DFT results

[WC] B31 nickel monosilicide, +2% [100] uniaxial strain: theoretical band-gap energy = 0.00 eV [experiment: unstrained NiSi (Pnma): band gap 0 eV (a metal, no gap)]
[HSE12s+SOC] TiTaWAl (P4mm): theoretical band-gap energy = 0.00 eV
[DFT-HSE06] Sc3C (P63/mcm, hexagonal): theoretical band-gap energy = 0.00 eV
[DD-RSH-CAM+SOC] Mg2Cd2HgTe5 (R3m, rhombohedral), at a pressure of 1.5 GPa: theoretical band-gap energy = 1.44 eV
[WC] Y4AgZn (P4/mmm, tetragonal): theoretical band-gap energy = 0.00 eV
[DFT-PBEsol] rhombohedral Al4C3 (R-3m), +1% uniaxial strain along [11-20]: theoretical band-gap energy = 1.13 eV [experiment: unstrained Al4C3 (R-3m): band gap 3.0 eV (approximate value)]
[DFT-HSE06] TaW2N3 (P4/mmm, tetragonal): theoretical band-gap energy = 0.00 eV
[WC] tungsten(VI) oxide (P21/c, monoclinic), [001]–[010] shear strain: +3.6%: theoretical band-gap energy = 1.38 eV [experiment: unstrained WO3 (phase not stated): band gap 2.8 eV (orthorhombic)]
[optPBE-vdW] V5Ir (Cmmm): theoretical band-gap energy = 0.00 eV
[HISS] strontium scandate (Fd-3m, cubic): theoretical band-gap energy = 6.18 eV
[DFT-r2SCAN] CsRb2Br3 (P-3m1, trigonal), in the CsRb2Cl3 lattice: theoretical band-gap energy = 5.23 eV
[HSE06+D3(BJ)] Ga3TeSe2 (Cm), +1% biaxial strain in the (001) plane: theoretical band-gap energy = 1.35 eV
[DFT-HSE06] MgZnSe2 (R3m): theoretical band-gap energy = 2.74 eV
[r²SCAN50] lead sesquioxide (P21/c, monoclinic), at a pressure of 12 GPa: theoretical band-gap energy = 4.34 eV
[DSH] BaTiV2O8 (P-3m1), on the lattice of BaHfV2O8: theoretical band-gap energy = 5.15 eV
[N12-SX] TeSeO6 (R-3, rhombohedral), +1.2% [0001] uniaxial strain: theoretical band-gap energy = 2.53 eV